Calculated properties

HfZrO4 (space group P21), (001) surface, 10.6 Å film
functional: MACE-MPA-0 (machine-learned potential)
γ_surf: 2.1 J/m²

Al3InP4 (space group P-43m)
functional: GGA-PBEsol
directionally averaged hole effective mass (harmonic mean): 0.357 m_0
VRH shear modulus G: 41.52 GPa
E_VRH: 106.5 GPa
ΔH_mix relative to AlP (F-43m) and InP (F-43m): 8.662 meV atom⁻¹
Poisson's ratio from the Hill-averaged bulk and shear moduli: 0.282
HV (empirical estimate): 6.270 GPa

WMoSe4 (space group P-6m2), Al substituting for Mo, 1 in 4
functional: PET-OMat-S+D3(BJ) (machine-learned potential)
substitutional energy: 2.4 eV

GeHf2O8Si (space group P-1)
functional: GGA-PBE
density: 7.511 g/cm3
average distance from each atom to its closest neighbor: 1.882 Å
a: 4.658 Å
length of lattice vector b: 5.457 Å
c lattice constant: 5.473 Å
Hf–neighbour distance averaged over the 6 closest atoms: 2.091 Å

NaScZn4N4 (space group P2/m)
functional: r2SCAN+D3(BJ)
shear sound speed (polycrystalline): 3.921 km s⁻¹
Debye temperature from elastic constants: 579.3 K

Heusler LiPd2Ge (space group Fm-3m)
functional: r2SCAN meta-GGA
D(E) averaged from about 0.4 eV below to about 0.4 eV above EF: 0.441 states/eV per atom

AsBi4ClTe4 (space group C2/m), 2D sheet, 2 layers
functional: PBE+D3(BJ)
VBM depth below vacuum: 4.7 eV

CdHgSeTe (space group P3m1), (11-20)-oriented surface, 4.6 Å film
functional: r2SCAN meta-GGA
computed electronic band gap: 2.1 eV

As2GaIn4P3 (space group P1)
functional: GGA-PBE
average volume per atom: 26 A^3/atom

Mo2ReS8Ti (space group Pmm2), substitutional Se on the S site (Se(S)) (next to 2 Mo and 1 Ti), 1 in 16
functional: optB88-vdW
D(E) averaged from about 0.4 eV below to about 0.4 eV above EF: 0.441 states/eV per atom

MgPb3 (space group P-6m2), (11-20)-oriented surface, 3.5 Å film
functional: GGA-PBE
work function φ: 3.9 eV

MoN2W (space group P3m1), (11-20)-oriented surface, 5.8 Å film
functional: DFT-LDA
remark: doubtful
D(E) averaged from about 0.2 eV below to about 0.2 eV above EF: 0.266 states/eV per atom

rammelsbergite (NiAs2) (space group Pnnm), Mn substituting for Ni, 25% Mn
functional: revPBE
D(E) averaged from about 0.4 eV below to about 0.4 eV above EF: 0.417 states/eV per atom

AlGa5Ru6 (space group Pmmm)
functional: GGA-PBE
a: 3.022 Å
length of lattice vector b: 6.047 Å
c lattice constant: 9.070 Å

AlN2W (space group P3m1), (11-20)-oriented surface, 8.9 Å film
functional: rSCAN
D(E) averaged from about 0.2 eV below to about 0.2 eV above EF: 0.252 states/eV per atom

1T-titanium diselenide, 2D sheet, 1 layer
functional: PBE+D3(BJ)
cleaving energy: 0.6 J/m²

beta-Si3N4 (space group P63/m), neutral Si interstitial, 28-atom cell, Si-rich
functional: PET-OMat-S (machine-learned potential)
formation energy E_f: 6.3 eV

AlAu2Mg (space group P63/mmc)
functional: PBE+D3
remark: doubtful: it includes the strain energy of another functional's geometry
E_form: -0.6 eV atom⁻¹

PZT 50/50 (Pb2ZrTiO6) (space group P4mm), substitutional Sb on the Ti site (Sb(Ti)), 1 in 4
functional: HSEsol
computed max. energy gap near EF: 2.610 eV
computed highest occupied to lowest unoccupied eigenvalue gap: 0.153 eV
total magnetization of the cell: 1 μ_B
highest spin magnetic moment among all atomic sites: 0.455 μ_B

TiNbAl6 (space group C2/m), (010) surface, 7.7 Å film
functional: GGA-PBE
work function φ: 4.4 eV

BiC2Nb (space group R3m), 2D sheet, 1 layer
functional: HSE06@PBE
computed electronic band gap: 1.5 eV

sulvanite-type copper tantalum sulfide, substitutional Sb on the S site (Sb(S)), 1 in 16
functional: revTPSS
computed max. energy gap near EF: 1.569 eV
computed highest occupied to lowest unoccupied eigenvalue gap: 0.000 eV
expt.: undoped Cu3TaS4 (P-43m): optical gap = 2.7 eV (at an unstated temperature, by optical absorption)

InAs, (110) film, about 9 Å thick
functional: GLLB-SC
computed smallest direct gap: 1.610 eV

GaAl2As2P (space group Cm), (010) surface, 8.0 Å film
functional: GGA-PBE
γ_surf: 0.7 J/m²